First-principles data

TaTi3CN (Cm, monoclinic)
functional: PBEsol
volume: 12.7 Å³ per atom

Y2PdSn3 (Cm, monoclinic)
functional: r2SCAN
volume: 24.2 Å³ per atom

NbW3 (P42/mmc)
functional: HSE06
volume: 16.5 Å³ per atom

NaCd2AlS4 (I-42m, tetragonal)
functional: HSE06
volume: 24.2 Å³ per atom

TaVSn (Imma)
functional: HSE06
volume: 17.3 Å³ per atom

NbPO5 (P4/nmm, tetragonal)
functional: PBEsol
volume: 12.1 Å³ per atom
expt.: NbPO5 (P4/n): volume 11.97 Å³/atom (298 K, diffraction)

ordered Ba2Al0.5Ga0.5Te4 (Pm, monoclinic)
functional: HSE06
volume: 37.2 Å³ per atom

1T-HfSe2 (P-3m1)
functional: HSE06+D3(BJ)
volume: 23.4 Å³ per atom

hexagonal Ni3In
functional: r2SCAN
volume: 12.7 Å³ per atom

GaAl3 (C2/m)
functional: BLYP
volume: 18.4 Å³ per atom

ordered In0.5Al0.5N (Pmc21, orthorhombic), -1.6% biaxial strain in the (010) plane
functional: SevenNet-0 (machine-learned potential)
volume: 12.9 Å³ per atom

HgAl2 (Fm-3m, cubic)
functional: WC
volume: 20.2 Å³ per atom

MgCuGaSe3 (Cm)
functional: HSE06
volume: 23.5 Å³ per atom

Sc2RuAl (P4/mmm, tetragonal), at 1.5 GPa
functional: r2SCAN
volume: 17.6 Å³ per atom

ordered Sr2Ir2Al0.5Ga0.5Si (I4mm, tetragonal)
functional: LDA
volume: 22.0 Å³ per atom

Al4N3As (Cm, monoclinic)
functional: HSE06
volume: 13.0 Å³ per atom

RbMoSeO6 (P312, trigonal), +2% uniaxial strain along [11-20]
functional: OFR2
volume: 15.8 Å³ per atom

L12 ZnPt3 (Pm-3m, cubic)
functional: TM
volume: 14.5 Å³ per atom
expt.: volume 14.75 Å³/atom (diffraction)

BeHgS2 (Pmc21, orthorhombic)
functional: r²SCAN+SOC
volume: 19.3 Å³ per atom

Cu2TiCl6 (R3)
functional: rVV10
volume: 22.1 Å³ per atom

Al2BAs3 (P3m1), -1% uniaxial strain along [0001]
functional: LDA
volume: 19.2 Å³ per atom

Cu2NiSiO4 (P2/m, monoclinic), -1.6% uniaxial strain along [001]
functional: PBEsol
volume: 9.9 Å³ per atom

MgPtGa3 (I4mm, tetragonal)
functional: vdW-DF2
volume: 20.7 Å³ per atom

MgZn3Te4 (Pmm2)
functional: PET-OMat-S (machine-learned potential)
volume: 30.8 Å³ per atom